Computed values

Task: estimate the LDA result for a sheet of WSTe (R3m) (1 layer) (remark: doubtful).
Answer: ionization potential 6.0 eV

Q: What does PBEsol give for the (100) facet of S3 Te2 Zn5 (C2) (slab thickness = 13.4 Å)?
A: The ionization potential is 5.5 eV.

Experiment gives KCl (Fm-3m) an ionisation energy of 8.6 eV (slow-electron absorption).
Q: What does HSE06 give for the (001) facet of sylvite (muriate of potash) (slab thickness = 15.6 Å)?
A: The ionization potential is 7.2 eV.

Task: estimate the PBE+D3(BJ) result for an isolated sheet of Cd1 Cl4 Mg1 (C2/m) (1-layer slab).
Answer: ionization potential 7.9 eV

Task: estimate the LDA result for the (001) surface of MgGeO3 (C2/m) (11.8 Å film).
Answer: ionization potential 7.3 eV

Task: estimate the PBE result for the (11-20) facet of Ge3 Sn1 (R3m) (H-terminated 6.4 Å slab).
Answer: ionization potential 4.7 eV

Task: estimate the PBEsol result for the (110) facet of gamma-copper monobromide (slab thickness = 7.9 Å).
Answer: ionization potential 5.3 eV

Task: estimate the PBE0@PBE result for a sheet of InGaSe2 (P-3m1) (3 layers) (remark: doubtful).
Answer: ionization potential 6.0 eV

Task: estimate the r2SCAN+D4 result for the (001) facet of theta-aluminum(III) oxide (slab thickness = 16.4 Å).
Answer: ionization potential 6.9 eV

Q: What does r²SCAN give for the (11-20) facet of ilmenite-type zinc metagermanate (R-3) (slab thickness = 7.5 Å)?
A: The ionization potential is 7.5 eV.

Q: What does r²SCAN give for the (11-20) surface of Sc2CSe (R3m) (9.5 Å film)?
A: The ionization potential is 3.8 eV.

Task: estimate the PBE result for the (10-10) surface of ScGaN2 (R-3m) (3.6 Å film).
Answer: ionization potential 4.2 eV

Task: estimate the PBEsol result for a film, in (10-10) orientation, of Al1 N3 Sc2 (~8 Å slab cut parallel to {211} of the cubic parent structure, with Lu occupying the outermost Sc sites).
Answer: ionization potential 3.3 eV

Task: estimate the PBE result for the (11-20) surface of Si2GeSn (P3m1) (6.1 Å film, hydrogen-capped).
Answer: ionization potential 5.0 eV

Q: What does PBE0@PBE give for the (11-20) facet of C2 Si1 Sn1 (P3m1) (slab thickness = 8.4 Å)?
A: The ionization potential is 5.7 eV.

Q: What does HSE06 give for an isolated sheet of Br1 P1 W1 (remark: doubtful)?
A: The ionization potential is 3.5 eV.